DFT results

Pb3Zn2Te5 (I-4m2) was studied in r²SCAN+rVV10, where its E$_{form}$ equals -0.26 eV atom⁻¹.

Within PBEsol, HgGa$_{2}$S$_{2}$Se$_{2}$ (#5) is found to have an E$_{form}$ of -0.54 eV atom⁻¹.

Within PBEsol, In3Ga3AlAs7 (R3m) is found to have an E$_{form}$ of -0.26 eV atom⁻¹.

NbPdGa (#194) was studied in mBEEF, where its E$_{form}$ equals -0.54 eV atom⁻¹.

In$_{5}$AlP$_{4}$As$_{2}$ (#156) was studied in r2SCAN, where its E$_{form}$ equals -0.41 eV atom⁻¹.

Within vdW-DF2, W$_{2}$GeC (#194) is found to have an E$_{form}$ of 0.31 eV atom⁻¹.

Ti$_{2}$N (#194) was studied in SevenNet-0 (machine-learned potential), where its E$_{form}$ equals -1.06 eV atom⁻¹. Measurements on Ti2N (P42/mnm) find a formation enthalpy of -397.4 kJ/mol, or -1.373 eV/atom (handbook value quoted as experimental).

Mg$_{2}$BeSe$_{3}$ (#9) was studied in r²SCAN+D3(BJ)-ATM, where its E$_{form}$ equals -1.25 eV atom⁻¹.

Within AM05, MoV$_{2}$C$_{2}$ (#166) is found to have an E$_{form}$ of -0.32 eV atom⁻¹.

SrIrZn$_{2}$ (#160) was studied in r2SCAN, where its E$_{form}$ equals -0.34 eV atom⁻¹.

Within AM05, Mg$_{2}$Pb$_{2}$SeTe$_{3}$ (#115) (remark: doubtful: it includes the strain energy of another functional's geometry) is found to have an E$_{form}$ of -0.51 eV atom⁻¹.

Zr$_{3}$VC$_{2}$N$_{2}$ (#166) was studied in PET-OMat-S (machine-learned potential) (remark: not the ground state), where its E$_{form}$ equals -1.13 eV atom⁻¹.